Compound & Symmetry & Functional & Remark & Compression modulus [GPa] & lab value \\
\hline
LaNbAl$_4$ & F$\bar{4}$3m & MACE-MPA-0 (machine-learned potential) & - & 102 & - \\
AgInTe2 & R3m & DFT (LDA) & - & 48 & AgInTe2 (I-42d): bulk modulus 34.01 GPa (powder) \\
WMo$_2$Al & P4$_2$/mmc & EAM (force field) & - & 243 & - \\
GaAl$_6$As$_5$Sb$_2$ & R3m & PET-MAD-S 1.6 (machine-learned potential) & - & 62 & - \\
BeAlGaTe$_3$Se & P1 & PET-OMAD-S (machine-learned potential) & - & 38 & - \\
ZnTiTeO$_6$ & P312 & DFT-PBEsol & - & 137 & - \\
Pb$_2$CaSnTe$_4$ & P2/m & DFT-PBEsol & - & 44 & - \\
tetragonal PbTiO$_3$ & P4mm & DFT-PBEsol & doubtful: two programs disagree under PBEsol & 82 & bulk modulus 88 GPa (tetragonal perovskite, single crystal, Brillouin light scattering) \\